Computed values

monoclinic GeSi3O8 (No. 5) was studied in DFT (PBEsol), where its hole conductivity effective mass (directional harmonic mean) equals 2.406 m_e.
Within DFT (r2SCAN), tetragonal IrSrBaO4 (No. 107) (+2.4% biaxial strain in the (001) plane) is found to have a volume of 15 A^3/atom.
Pt6Ge2Si (P-6) was studied in DFT (PBEsol), where its c33 equals 226.1 GPa, its c44 equals 84.03 GPa, its ν (Hill average) equals 0.412, its vL (polycrystal) equals 4.012 km/s, its polycrystalline transverse sound velocity equals 1.552 km/s and its θD from the mean sound velocity equals 212.6 K.
Within DFT (PBE), zinc-blende SiGe (+1.5% biaxial strain in the (001) plane, other dimensions held) is found to have an E(ε) − E(0) of 5.259 meV/atom and a direction-averaged in-plane stress σip (positive for tension) of 2.462 GPa.
Within DFT (r2SCAN), trigonal YGa4InN6 (No. 156) is found to have a calculated band gap Eg of 1.2 eV.
trigonal NiAs2O6 (No. 162) was studied in r²SCAN+rVV10, where its c44 equals 77.65 GPa, its largest local magnetic moment (spin contribution) equals 1.728 μ_B, its ν (Hill average) equals 0.269, its vL (polycrystal) equals 7.420 km/s, its polycrystalline transverse sound velocity equals 4.172 km/s and its θD from the mean sound velocity equals 650.0 K. When it is measured, the ordered moment is 2.11 μB (for Ni, neutron powder diffraction).
Nb3Si5C4Ge4 (Pm) was studied in PET-OMat-S (machine-learned potential), where its ΔEf equals 0.2 eV atom⁻¹.
orthorhombic In2Ca2O5 (No. 46) was studied in DFT (PBE), where its unit-cell parameter a equals 15.23 Å, its b equals 5.933 Å, its cell length c equals 5.824 Å, its ρ_calc equals 4.920 g/cm³ and its mean nearest-neighbour (NN) spacing equals 2.145 Å.
Hf3Cr3C4 (P3m1) was studied in r²SCAN+rVV10 (remark: doubtful: it includes the strain energy of another functional's geometry), where its ΔEf equals -0.4 eV atom⁻¹.
rutile WO2 (+2.4% biaxial strain in the (001) plane) was studied in DFT (PBEsol), where its volume equals 11 A^3/atom. As measured, unstrained WO2 (P21/c) has a volume of 11.09 Å³/atom (diffraction).
monoclinic Ge4SSe3 (No. 6) (-3% biaxial strain in the (001) plane, other dimensions held) was studied in rev-vdW-DF2, where its mean nearest-neighbour (NN) spacing equals 2.524 Å, its min. Ge–1NN distance equals 2.440 Å and its maximum first-shell bond length around germanium equals 2.609 Å.
hexagonal Si3As4 (No. 176) was studied in DFT (PBE), where its volume equals 26 A^3/atom.
cubic Ge7C (No. 215) (+3% biaxial strain in the (001) plane) was studied in SevenNet-l3i5 (machine-learned potential), where its E(ε) − E(0) equals 8.083 meV/atom and its direction-averaged in-plane stress σip (positive for tension) equals 2.062 GPa.
Within PW91, cubic MoMnBa2O6 (No. 225) is found to have a magnetization M of 0.3 μ_B/atom.
Within DFT (PBE), trigonal Ni2Pd4Fe3Si3 (No. 164) is found to have a magnetization M of 0.8 μ_B/atom.
rutile GeO2 (P42/mnm) (at 9 GPa) was studied in PBE+SOC, where its average electron effective mass equals 0.26 m_e.